DFT-HSE06 predicts that Ruddlesden-Popper barium orthoplumbate has a calculated least direct gap of 3.17 eV and a calculated band gap with spin-orbit coupling of 2.46 eV. When it is measured, the optical gap is 1.45 eV (from a Tauc plot, at an unstated temperature, by diffuse reflectance, on a powder).

DFT-HSE06 gives triclinic BaGa<sub>2</sub>GeS<sub>6</sub> (BGGS) (#1) a calculated least direct gap of 3.86 eV and a calculated band gap with spin-orbit coupling of 3.75 eV. In the lab, BaGa2GeS6 (trigonal, R3) shows a band gap of 3.26 eV.

DFT-HSE06 gives half-Heusler ScAuSn a calculated least direct gap of 1.69 eV, a density of 8.89 g/cm³ and an energy above competing phases of -166 meV/atom.

DFT-HSE06 predicts that orthorhombic Tb<sub>2</sub>TeSe<sub>2</sub> (#71) (remark: 4f levels left out) has a calculated least direct gap of 2.50 eV and a calculated band gap with spin-orbit coupling of 1.88 eV.

DFT-HSE06 predicts that orthorhombic CdGaSbTe (#31) has a calculated least direct gap of 1.05 eV.

r2SCAN+U gives triclinic MgMn<sub>2</sub>(PO<sub>4</sub>)<sub>2</sub> (#2) a calculated least direct gap of 3.90 eV.

DFT-HSE06 predicts that Li12Mo5O17 (P-1) has a calculated least direct gap of 1.09 eV.

DFT-HSE06 predicts that triclinic Pb<sub>4</sub>TiO<sub>10</sub> (#2) has a calculated least direct gap of 1.29 eV and a calculated band gap with spin-orbit coupling of 1.33 eV.

DFT-HSE06 gives orthorhombic Be<sub>2</sub>AlO<sub>2</sub>N (#36) a calculated least direct gap of 7.00 eV, a density of 3.17 g/cm³ and an energy above competing phases of 98 meV/atom.

DFT-HSE06 gives chalcopyrite MgSnAs<sub>2</sub> a calculated least direct gap of 1.25 eV and a calculated band gap with spin-orbit coupling of 1.16 eV.

r2SCANh predicts that cubic NaLaOsH<sub>6</sub> (#216) has a calculated least direct gap of 3.81 eV, a density of 6.06 g/cm³ and an energy above competing phases of -117 meV/atom.

DFT-HSE06 predicts that monoclinic Sn<sub>2</sub>O<sub>3</sub> (tin sesquioxide) (#14) has a calculated least direct gap of 2.66 eV, a calculated band gap with spin-orbit coupling of 2.63 eV, a density of 6.18 g/cm³ and an energy above competing phases of 10 meV/atom.